At the r2SCAN+rVV10 level, trigonal Bi4Sb2Se9 in P-3m1 shows a shear modulus G of 21 GPa and a Young's modulus of elasticity of 53 GPa.
According to r2SCAN meta-GGA, orthorhombic Ni5Cu7 in Cmmm has a shear modulus G of 72 GPa and a Young's modulus of elasticity of 192 GPa.
According to r2SCAN+rVV10, trigonal Ca4Bi2O9 in P-3c1 has a shear modulus G of 51 GPa and a Young's modulus of elasticity of 132 GPa.
At the r2SCAN+U level, triclinic LiFeSi3O8 in P-1 shows a shear modulus G of 33 GPa and a Young's modulus of elasticity of 84 GPa.
According to r2SCAN meta-GGA, rhombohedral Mg3WO6 in R3 has a shear modulus G of 84.8 GPa and a Young's modulus of elasticity of 215 GPa.
According to r2SCAN meta-GGA, triclinic Cd15NiSi16N32 in P1 has a shear modulus G of 97 GPa and a Young's modulus of elasticity of 249 GPa.
When EuTiO3 (Pm-3m) is measured, the Young's modulus is 280 GPa (from the resonant ultrasound elastic moduli of Li et al.). According to r2SCAN meta-GGA, cubic EuTiO3 has a shear modulus G of 114 GPa and a Young's modulus of elasticity of 287 GPa.
At the r2SCAN+U level, monoclinic GaZr7Mo8O32 in C2 shows a shear modulus G of 111 GPa and a Young's modulus of elasticity of 290 GPa.
According to r2SCAN+U, tetragonal FeTiSbO6 in P42nm has a shear modulus G of 108 GPa and a Young's modulus of elasticity of 278 GPa.
At the r2SCAN+rVV10 level, tetragonal CsNaTe in P4/nmm shows a shear modulus G of 7 GPa and a Young's modulus of elasticity of 20 GPa.
At the r2SCAN+rVV10 level, tetragonal Ag2CdSnTe4 in I-4 shows a shear modulus G of 13 GPa and a Young's modulus of elasticity of 35 GPa.
According to r2SCAN+rVV10, AuSi in Cmcm has a shear modulus G of 30 GPa and a Young's modulus of elasticity of 77 GPa.